When monoclinic Sr$_2$RuHgO$_6$ (No. 12) is calculated with WC, the heat of formation is -1.8 eV per atom.
When tetragonal RuPt$_4$ (No. 87) is calculated with PBEsol, the bulk modulus is 301 GPa.
We ran MACE-MPA-0 (machine-learned potential) on rhombohedral La$_2$AsBi (No. 166) and found that its G$_{VRH}$ is 32.12 GPa, its polycrystalline Young's modulus (Hill) is 79.73 GPa, its single-crystal elastic constant C11 is 89.27 GPa, its single-crystal elastic constant C12 is 26.22 GPa, its single-crystal elastic constant C13 is 36.96 GPa and its single-crystal elastic constant C33 is 83.19 GPa.
When tetragonal Na$_2$CuAsS$_4$ (No. 121) is calculated with r2SCAN, the heat of formation is -0.6 eV per atom.
We ran LDA on Cu2NiCo (P4/mmm) and found that its magnetic moment per atom is 0.5 μ_B/atom.
We ran BEEF-vdW on cubic Ti$_2$MoAu (No. 225) and found that its heat of formation is -0.2 eV per atom.
When orthorhombic W$_2$Ru$_3$PtNi$_2$ (No. 69) is calculated with r2SCAN, the mean density of states in a window of roughly ±0.4 eV centred on E$_F$ is 0.743 states/eV per atom, the maximum zone-centre phonon frequency ω$_{max}$ of the modelled cell is 241.4 cm-1 and the ΔE$_{mix}$ vs. P4/mmm WRu$_2$Ni and P4/mmm WPt$_2$Ni is -22.54 meV atom⁻¹.
When GaBr2I (C2/m) (at 2 GPa) is calculated with rVV10 (remark: without LO-TO splitting), the maximum zone-center phonon frequency (no LO-TO splitting) is 293 cm-1.
When InAl4P5 (R3m) (+0.5% biaxial strain in the (0001) plane) is calculated with HSE06, the calculated smallest direct gap is 2.789 eV.
When tetragonal Na$_2$BeGeSe$_4$ (No. 82) is calculated with r2SCAN, the CBM effective mass is 1.63 m₀.
When rhombohedral RbCd$_4$P$_2$As (No. 166) is calculated with LDA, the calculated bandgap energy is 0.0 eV.
When orthorhombic Zr$_2$Ta$_2$SiGe (No. 74) (+1% (001) biaxial strain) is calculated with PBEsol, the mean density of states in a window of roughly ±0.4 eV centred on E$_F$ is 0.441 states/eV per atom, the E$_{strain}$ is 4.133 meV atom⁻¹ and the ⟨σ$_∥$⟩ (tension positive) is 3.538 GPa.
When monoclinic Rb$_2$GaScO$_4$ (No. 10) is calculated with PBEsol, the heat of formation is -2.2 eV per atom.
When trigonal WSi$_5$C$_6$ (No. 156) is calculated with r2SCAN, the calculated density is 5.095 g cm⁻³, the mean nearest-neighbour distance is 1.897 Å, the unit cell dimension a is 3.088 Å, the c lattice constant is 15.64 Å and the average of the 4 shortest interatomic distances from the W site is 2.043 Å.
We ran HSE06 on CdGeP$_2$ chalcopyrite (+1% (001) biaxial strain) (remark: without LO-TO splitting) and found that its maximum zone-center phonon frequency (no LO-TO splitting) is 389 cm-1.
When rhombohedral MgSnO$_3$ (No. 161) is calculated with PBEsol (remark: without LO-TO splitting), the maximum zone-center phonon frequency (no LO-TO splitting) is 667 cm-1.
We ran PBEsol on BaBiBO4 (C2/m) and found that its static dielectric constant ε$_0$ is 20.
We ran MACE-MPA-0 (machine-learned potential) on orthorhombic Ba$_2$Ag$_2$S$_3$O (No. 69) and found that its bulk modulus is 54 GPa.
When hexagonal MoTe$_2$ (No. 187) is calculated with r2SCAN+rVV10, the cell volume per atom is 28 A^3/atom. Experimentally, MoTe2 (P63/mmc) has a volume of 24.96 Å³/atom (diffraction).
We ran PBEsol on hexagonal LiO (No. 189) (remark: without LO-TO splitting) and found that its maximum zone-center phonon frequency (no LO-TO splitting) is 899 cm-1. As measured, LiO (P63/mmc) has a highest zone-centre phonon of 790 cm⁻¹ (powder, Raman).
When NaAgLiSb (P63mc) (-1% biaxial strain in the (0001) plane) is calculated with r2SCAN (remark: without LO-TO splitting), the maximum zone-center phonon frequency (no LO-TO splitting) is 344 cm-1.
When tetragonal BaPdN (No. 131) is calculated with MACE-MPA-0 (machine-learned potential), the bulk modulus is 61 GPa.
When NbAg (P4/nmm) is calculated with HSE06, the calculated bandgap energy is 0.0 eV.
We ran r2SCAN on TaCoPtZn (I-4m2) and found that its heat of formation is -0.4 eV per atom.
We ran HSE06 on zinc-blende InP (F-43m) (+1.2% shear strain between [110] and [001]) and found that its calculated bandgap energy is 1.4 eV. As measured, unstrained InP (cubic (-43m), F-43m) has a band gap of 1.35 eV.
When trigonal Hf$_2$NbC$_3$ (No. 164) is calculated with r2SCAN, the mean density of states in a window of roughly ±0.2 eV centred on E$_F$ is 0.247 states/eV per atom.
We ran r2SCAN on FeRu3Ga12 (Amm2) (+3.6% biaxial strain in the (001) plane) and found that its softest optical mode frequency at q = 0 (negative if unstable) is 61.96 cm-1.
We ran r2SCAN on alpha-RbN$_3$ and found that its calculated bandgap energy is 4.7 eV.
When hexagonal NbRu$_3$Co$_2$ (No. 187) is calculated with PBEsol, the heat of formation is 0.2 eV per atom.
When tetragonal TaVW$_4$Mo$_2$ (No. 115) is calculated with PBEsol, the phonon resistivity ρ$_{ph}$ perpendicular to c at T = 300 K is 4.702 μΩ cm, the c-axis resistivity due to electron-phonon scattering at 300 K is 4.560 μΩ cm, the λ is 0.216 and the electron mean free path λ (300 K) is 19.89 nm.
We ran HISS on tetragonal BaSrLa$_4$Cd$_2$O$_{10}$ (No. 97) (keeping the BaSrLa$_4$Zn$_2$O$_{10}$ lattice) and found that its calculated bandgap energy is 5.0 eV.
We ran PBEsol on monoclinic TaNbPt$_2$ (No. 12) (+0.8% (001) biaxial strain) (remark: without LO-TO splitting) and found that its maximum zone-center phonon frequency (no LO-TO splitting) is 223 cm-1.